At the r²SCAN level, ZnO (Pm-3n) shows a formation energy of -1.53 eV/atom. As measured, ZnO (wurtzite, P63mc) has a formation enthalpy of -83.17 kcal/mol.
At the r²SCAN+rVV10 level, Hg$_2$Cu$_2$SiSe$_5$ (C2) shows a formation energy of -0.31 eV/atom.
According to HSE, BeZnCu$_3$O$_5$ (P4$_2$mc) has a formation energy of -1.26 eV/atom.
At the r²SCAN+rVV10 level, ZrNbMoS5 (Cm) shows a formation energy of -1.38 eV/atom.
According to r²SCAN+rVV10, GeS2 (C2/c) has a formation energy of -0.20 eV/atom. In experiments on GeS2 (P21/c), the formation enthalpy is -125 kJ/mol (at 298 K, by fluorine bomb calorimetry).
At the r²SCAN level, CrTi$_6$Te (Pm$\bar{3}$) shows a formation energy of -0.15 eV/atom.
According to r²SCAN, CrNiSi2 (Pnnm) has a formation energy of -0.28 eV/atom.
At the r²SCAN level, Sr3LaScAs4 (Pnma) shows a formation energy of -1.46 eV/atom.
At the r²SCAN+rVV10 level, NiSi$_2$Se$_5$F (P$\bar{1}$) shows a formation energy of -0.73 eV/atom.
According to r²SCAN+rVV10, Mn$_2$GeTaSe$_6$ (Pm) has a formation energy of -0.71 eV/atom.
According to r²SCAN+rVV10, BiGeSe$_4$ (P2$_1$2$_1$2) has a formation energy of -0.30 eV/atom.
At the r²SCAN level, Al2TaO5 (R-3m) shows a formation energy of -2.82 eV/atom.
According to r²SCAN, MoLa$_3$O$_6$ (C2/m) has a formation energy of -3.13 eV/atom.
At the r²SCAN+rVV10 level, Rh$_2$OS$_2$ (P2$_1$/c) shows a formation energy of -0.64 eV/atom.
According to r²SCAN+rVV10, CdI$_2$Cl$_3$ (P$\bar{1}$) has a formation energy of -0.73 eV/atom.
According to r²SCAN+U, V$_2$FeMnO$_6$ (P1) has a formation energy of -2.21 eV/atom.
According to r²SCAN, V$_4$C$_3$N (R$\bar{3}$m) has a formation energy of -0.67 eV/atom.
According to HSE, ReBO$_4$ (I4$_1$/amd) has a formation energy of -1.64 eV/atom.
At the r²SCAN+rVV10 level, Mo$_2$Sb$_2$Te (P$\bar{4}$c2) shows a formation energy of 0.15 eV/atom.
According to r²SCAN+rVV10, CuTl$_2$LiSiTe$_4$ (Ima2) has a formation energy of -0.35 eV/atom.
According to r²SCAN+rVV10, Bi$_3$O$_4$ (P222) has a formation energy of -1.17 eV/atom.
According to r²SCAN, TiMg$_5$O$_6$ (P31m) (spin-restricted) has a formation energy of -2.89 eV/atom.
According to r²SCAN, Ru$_6$MgSi$_5$ (Immm) has a formation energy of -0.63 eV/atom.
At the r²SCAN+rVV10 level, Ga$_3$S$_4$ (P3m1) (spin-restricted) shows a formation energy of -0.76 eV/atom.